With LDA, we obtain for NaHClF (Pmn21) a cell volume per atom of 14.3 A^3/atom. Calculations on atokite (SnPd3) (biaxially strained by -0.75% in the (111) plane) with r2SCAN yield a cell volume per atom of 15.9 A^3/atom. In the lab, unstrained SnPd3 (Pm-3m) shows a volume of 15.61 Å³/atom (diffraction). With TM, we obtain for Hg2Cd4STe5 (P3m1) (biaxially strained by -1% in the (0001) plane) a cell volume per atom of 32.6 A^3/atom. With PBEsol, we obtain for InSnAg4 (P4/mmm) a cell volume per atom of 18.9 A^3/atom. With HSE06, we obtain for Ir2GdSi2 (I4/mmm) (biaxially strained by +2% in the (001) plane) a cell volume per atom of 16.9 A^3/atom. Calculations on NbCaO3 (Imma) with r2SCAN yield a cell volume per atom of 12.3 A^3/atom. With r2SCAN, we obtain for ZnAsP (Cm) a cell volume per atom of 17.6 A^3/atom. With PET-OMat-S (machine-learned potential), we obtain for InAuMg4 (I422) a cell volume per atom of 22.3 A^3/atom. With OFR2, we obtain for HgCd2MgSe4 (I-42m) (biaxially strained by -1.2% in the (001) plane) a cell volume per atom of 27.6 A^3/atom. With PBEsol, we obtain for Al2P (C2/m) a cell volume per atom of 16.5 A^3/atom. Calculations on CsCl-type ruthenium monosilicide (Pm-3m) with LDA yield a cell volume per atom of 12.2 A^3/atom. Calculations on FeMnPt3Ni4 (Imm2) with HSE06 (remark: doubtful) yield a cell volume per atom of 13.4 A^3/atom. With PET-MAD-S 1.6 (machine-learned potential), we obtain for SnMgAs2 (Pna21) a cell volume per atom of 27.8 A^3/atom. With HSE06, we obtain for GaV (Cmcm) a cell volume per atom of 13.9 A^3/atom. Calculations on HfTaNi2Ge4 (P4mm) with PET-OMat-S (machine-learned potential) yield a cell volume per atom of 15.5 A^3/atom. With r2SCAN, we obtain for MgTiRuIr (F-43m) (-2% biaxial strain in the (111) plane) a cell volume per atom of 14.2 A^3/atom. With rVV10, we obtain for Bi2S2BrI (Pmm2) (remark: doubtful: it relaxed to a cell whose proportions differ from the given one's by over 8%) a cell volume per atom of 33.2 A^3/atom. With r2SCAN, we obtain for V2TaC2 (R-3m) a cell volume per atom of 11.1 A^3/atom. With PBEsol, we obtain for silver indium ditelluride (AgInTe2) (I-42m) a cell volume per atom of 32.9 A^3/atom. In the lab, AgInTe2 (I-42d) shows a volume of 33.02 Å³/atom (diffraction). Calculations on cubic aluminum monophosphide (biaxially strained by +1% in the (110) plane) with PBEsol yield a cell volume per atom of 20.7 A^3/atom. With LDA, we obtain for germanium-III (biaxially strained by +1.5% in the (001) plane) a cell volume per atom of 20.4 A^3/atom. In experiments on unstrained Ge (P43212), the volume is 20.45 Å³/atom (diffraction). Calculations on D022 NbAl3 (I4/mmm) (-2.4% biaxial strain in the (110) plane) with HSE06 yield a cell volume per atom of 15.1 A^3/atom. Calculations on CaBa2O3 (C2/c) with PET-OMAD-S+D3(BJ) (machine-learned potential) yield a cell volume per atom of 19.1 A^3/atom. With r2SCAN, we obtain for AlTa6Ge (Pm-3) a cell volume per atom of 17.2 A^3/atom. With LDA, we obtain for PtTa (P4/nmm) a cell volume per atom of 16.1 A^3/atom. Calculations on Pb2Rb2S3 (C2/m) with r2SCAN+SOC yield a cell volume per atom of 33.4 A^3/atom. With AM05, we obtain for InTl2ScCl6 (R3) a cell volume per atom of 31.9 A^3/atom. Calculations on Zn2AgHf (Fm-3m) with LDA yield a cell volume per atom of 15.2 A^3/atom. With LDA, we obtain for AgPdSrMg (R3m) a cell volume per atom of 22.9 A^3/atom. Calculations on AlZnAgSc (F-43m) with LDA yield a cell volume per atom of 16.0 A^3/atom. With HSE06, we obtain for Al4Ga3InAs8 (R3m) a cell volume per atom of 23.6 A^3/atom. Calculations on Sn2Pb4SeTe5 (P3m1) with mBEEF yield a cell volume per atom of 32.7 A^3/atom.